Computed values

[vdW-DF2] CsMnInCl6 in P312, (11-20) surface, 9.8 Å film: highest spin moment of any atom = 4.422 Bohr magnetons
[HSE06+D3] In₄S₂Se₃Te in Pm, 2D sheet, thickness of 2 layers (remark: doubtful): electron affinity (EA) = 5.8 eV
[HSE06+D3(BJ)] HfTaTi₂Se₈ in Cm, 2D sheet, number of layers: 1: computed electronic band gap = 0.0 eV
[SOGGA] Hf₂IrSi₂ in C2/m, Zn_Si defect, sublattice concentration 1/12: average DOS within approximately ±0.4 eV of the Fermi level = 0.347 states/eV per atom
[PET-OMat-S (machine-learned potential)] Ag12SnSb3 in Fmm2: shear modulus (VRH average) = 15.51 GPa, Hill Young's modulus EH = 43.55 GPa, maximum zone-centre phonon frequency ω_max of the modelled cell = 134.0 cm-1, formation energy referenced to the Pmmn phases of Ag₃Sn and Ag₃Sb = -2.720 meV/atom, Poisson's ratio (Hill) = 0.404, vL (polycrystal) = 3.202 km s⁻¹
[GGA-PBEsol] LiYbPb in P6̄m2, (112̄0) slab, 4.8-Å-thick slab: average DOS within approximately ±0.2 eV of the Fermi level = 3.088 states/eV per atom
[rVV10] InGaSe₃ in Cmc2₁, 2D sheet, number of layers: 1: cleaving energy = 0.3 J m⁻²
[PET-OMat-S (machine-learned potential)] VPt8 in I4/mmm: K0 = 241 GPa
[GGA-PBEsol] RhPd4Ni4 in I4/mmm: unit-cell edge length a = 7.932 Å, cell length c = 3.658 Å, mass density = 11.02 g/cc, mean nearest-neighbour distance = 2.581 Å, minimum atomic pair distance r_min = 2.580 Å
[r²SCAN] L12 TaRh₃, Mn_Rh defect, sublattice concentration 1/24: unit-cell edge length a = 3.866 Å, average distance from the dopant site to its 12 nearest neighbors = 2.737 Å, volume change per atom = 0.156 %
[r²SCAN] Fe₁₃Ge₃ in Pm3̄m: average DOS within approximately ±0.4 eV of the Fermi level = 0.667 states/eV per atom, spin polarisation in the vicinity of the Fermi level = -42.17 %, highest spin moment of any atom = 2.763 Bohr magnetons
[GGA-PBEsol] Ba₂SrGa in P4/mmm, (110) slab, 11.6-Å-thick slab: E_vac − EF = 2.6 eV
[r²SCAN] Cs₂TcBr₄I₂ in I4/mmm, (100) slab, 11.7-Å-thick slab: average DOS within approximately ±0.2 eV of the Fermi level = 1.576 states/eV per atom
[r²SCAN] CsLiZrF₆ in P312, Liᵢ× defect, simulation box of 27 atoms: total magnetization of the cell = 1 Bohr magnetons
[PBEsol+DMFT] Ir5Rh4 in I4/mmm: largest long-lived d-shell local moment in the paramagnetic state = 0.082 Bohr magnetons, largest instantaneous d-electron local moment = 1.288 Bohr magnetons, quasiparticle mass renormalisation = 1.071
[GGA-PBEsol] FeCo2Ga in Fm-3m, (110) surface, 8.0 Å film: mean nearest-neighbour distance = 2.379 Å, height difference between the highest and lowest nuclei in the film = 6.343 Å, minimum atomic pair distance r_min = 2.351 Å
[HISS+SOC] CdHg₂STe₂ in Imm2, (100) slab, 6.7-Å-thick slab: computed electronic band gap = 1.4 eV
[vdW-DF3-opt1] PtTaNbS₄Se₂ in Cm: mean atomic volume = 20 Å³/atom
[HLE17] thortveitite-type manganese pyroarsenate, (110) slab, 10.4-Å-thick slab (remark: not the ground state): ionisation energy = 8.3 eV
[MACE-MPA-0 (machine-learned potential)] Y₃Zn₁₁ in C2/m, Yᵢ× defect, supercell of 28 atoms, under yttrium-rich conditions (remark: doubtful): E_form = 2.0 eV
[GGA-PBEsol] RbCuC₂ in P4₂/mmc, B_C defect, sublattice concentration 1/16 (remark: doubtful): total magnetization of the cell = 0.333 Bohr magnetons, highest spin moment of any atom = 0.063 Bohr magnetons
[r2SCAN+D3(BJ)-ATM] LaAu₂ZnGa₂ in P3̄m1, (112̄0) slab, 8.8-Å-thick slab: surface energy γ = 1.2 J m⁻²
[r²SCAN] Ba₃Ag₂Sn₂ in C2/m, (001) slab, 7.8-Å-thick slab: average DOS within approximately ±0.2 eV of the Fermi level = 0.738 states/eV per atom
[HSE] Hf₆In₂N in P3̄m1, (0001) slab, 5.1-Å-thick slab: E_vac − EF = 4.4 eV
[AM05] Hf2Ta2C3 in R3m, neutral Ta vacancy (3-fold site), 28-atom cell, from the pure elements (remark: doubtful: it includes the strain energy of another functional's geometry): E_form = 4.5 eV
[HSE] cotunnite hafnium oxide in Pnma, (010) slab, 8.2-Å-thick slab: computed electronic band gap = 5.5 eV [lab value: bulk HfO2 (phase not stated): band gap = 5.5 eV]
[TASK] ZnN6 in C2: computed largest spacing between adjacent energy levels near the Fermi level = 4.801 eV, computed E_gap (HOMO-LUMO) = 4.801 eV
[GGA-PBEsol] HfZr₃C₂ in P3̄m1: formation energy from the elements = -0.7 eV/atom
[r2SCAN+D3(BJ)-ATM] MgCdZnS₃ in Cm, Hᵢ× defect, 36-atom cell, chemical potentials of the pure elements (remark: doubtful: it includes the strain energy of another functional's geometry): E_form = 2.2 eV
[GGA-PBEsol] SrPd₂In in P6₃/mmc, (101̄0) slab, 7.9-Å-thick slab: surface energy γ = 1.2 J m⁻²
[DD-r2SCANH] monoclinic Ga2S3 in Cc: computed largest spacing between adjacent energy levels near the Fermi level = 3.509 eV, computed E_gap (HOMO-LUMO) = 3.509 eV [lab value: band gap = 3.05 eV (monoclinic, single crystal, 300 K, thermoreflectance)]
[r²SCAN] La₂Ni₃ in Cmce, (110) slab, 4.4-Å-thick slab (remark: doubtful: it includes the strain energy of another functional's geometry): surface energy γ = 0.8 J m⁻²